Calculated properties

According to r2SCAN, AlCuTi2 [P4/mmm] has an average volume per atom of 15.1 Å³/atom.
At the SevenNet-0 (machine-learned potential) level, GeO2 [Fddd] shows an average volume per atom of 16.9 Å³/atom. As measured, GeO2 (P42/mnm) has a volume of 9.22 Å³/atom (diffraction).
At the PBE level, Cd2CaAs2 [P-3m1] shows an average volume per atom of 24.8 Å³/atom. Experimentally, it has a volume of 23.99 Å³/atom (diffraction).
According to PET-MAD-S 1.6 (machine-learned potential), wurtzite GaN [P63mc] (-1% uniaxial strain along [1-100]) has an average volume per atom of 11.3 Å³/atom. When unstrained GaN (P63mc) is measured, the volume is 11.52 Å³/atom (diffraction).
According to PBEsol, Hf2Y2O7 pyrochlore ((001) in-plane biaxial strain of -3%) has an average volume per atom of 12.2 Å³/atom.
At the vdW-DF-C09 level, Ge2Si3C3Sn2 [P3m1] shows an average volume per atom of 16.5 Å³/atom.
According to GFN1-xTB (tight binding), SnSi3Ge4 [Amm2] (at a pressure of 1 GPa) has an average volume per atom of 23.8 Å³/atom.
According to PBEsol, ZrSiC2 [P3m1] has an average volume per atom of 13.2 Å³/atom.
According to optB88-vdW, ZnHgSSe [R3m] (at a pressure of 4 GPa) has an average volume per atom of 23.0 Å³/atom.
According to PET-OMat-S (machine-learned potential), InScYN3 [P3m1] ((10-10) in-plane biaxial strain of +1.6%) has an average volume per atom of 13.4 Å³/atom.
At the PBEsol level, SnSi3C4 [P-43m] shows an average volume per atom of 11.6 Å³/atom.
According to MACE-MPA-0+D3(BJ) (machine-learned potential), MgSnZn2O4 [P-42m] has an average volume per atom of 13.7 Å³/atom.